Computed values

crystal, space group, case, theory, remark, result, observed
SnCuAu, I4/mmm, -, DFT-PBEsol, without LO-TO splitting, highest zone-center phonon 181 cm-1, -
Sr2N2H, C2/c, -, DFT-PBEsol, -, formation energy -0.64 eV/atom, -
Co₃Cr, Pm3̄m, -, PBEsol+DMFT, -, largest lasting moment of a d shell in the paramagnet 0.554 μB; largest instantaneous moment of a d shell 2.106 μB; mass enhancement of the quasiparticles 1.574, -
CsO, Cmce, under uniaxial strain of +1.5% in the [010] direction, DFT (LDA), -, volume 24.1 Å³/atom, unstrained CsO (Immm): volume = 26.11 Å³/atom (diffraction)
Al₂CuNiPt₂Ti₂, P4̄m2, under uniaxial strain of -1% in the [001] direction, DFT-HSE06, -, volume 14.1 Å³/atom, -
SnCd₃SeTe₃, P4/mmm, -, DFT-HSE06, -, lowest optical phonon at the zone centre (negative if imaginary) -58.25 cm⁻¹, -
PbSn₃S₃Se, Pmmm, -, DFT-PBEsol, -, volume 24.7 Å³/atom, -
SrIrAs, P63/mmc, -, DFT-r2SCAN, -, formation energy -0.81 eV/atom, -
Br₃F, Cmc2₁, -, DFT (LDA), -, lowest optical phonon at the zone centre (negative if imaginary) 11.22 cm⁻¹, -
Al₂ZnW, I4̄m2, -, SOGGA, -, formation energy -0.09 eV/atom, -
N₄I₃BrCl₄, P1̄, -, r2SCAN+D3(BJ), doubtful, hole mass (harmonic mean over directions) 1.250 m_e, -
Rh₅Ti, Cmmm, -, BEEF-vdW, -, formation energy -0.40 eV/atom, -
Sn₂RuIrLaCa, Pmm2, -, optB88-vdW, -, density of states within about 0.4 eV of the Fermi level 0.611 states/eV per atom; energy of mixing from CaLaRu2Sn2 and CaLaIr2Sn2 in the P4mm structure -10.09 meV/atom, -
Zr₃GeO₈, P4̄3m, -, DFT-HSE06, -, calculated band gap 5.72 eV, -
SnAg₄Ni, C2/m, -, MACE-MPA-0 (machine-learned potential), doubtful: it relaxed to a cell whose proportions differ from the given one's by over 8%, bulk modulus 81 GPa, -
MgHgBeTe₃, Imm2, -, GAM, -, hole mass (harmonic mean over directions) 0.221 m_e, -
L12 Pt₃Fe, -, -, DFT-HSE06, not the ground state, density of states within about 0.2 eV of the Fermi level 0.335 states/eV per atom; spin polarisation near the Fermi level -22.30 %; largest spin moment on one atom 3.852 μB, "ordered moment = 3.3 μB (Cu3Au type, for Fe, atomically ordered, neutron diffraction)"
TiZn2Ga, P4/mmm, on the lattice of VZn2Ga, vdW-DF2, -, lowest optical phonon at the zone centre (negative if imaginary) 130.0 cm⁻¹, -
Ca2YS3, P-3m1, "+3% uniaxial strain along [0001], other dimensions held", DFT-PBEsol, -, lowest optical phonon at the zone centre (negative if imaginary) 112.2 cm⁻¹, -
Cu₂Nb, I4/mmm, -, rMS-RPBEl, -, density of states within about 0.2 eV of the Fermi level 0.769 states/eV per atom, -
Bi₃GaIn₂, I4̄m2, -, DFT-PBEsol, without LO-TO splitting, highest zone-center phonon 173 cm-1, -
AgCuP, F4̄3m, -, optB86b-vdW, -, volume 16.1 Å³/atom, -
TiZr₇C₂N₂, Imm2, -, DFT-r2SCAN, -, volume 16.2 Å³/atom, -
Al₄Ru₃Fe, P4/mmm, -, DFT-PBEsol, -, magnetic moment 0.11 μB/atom, -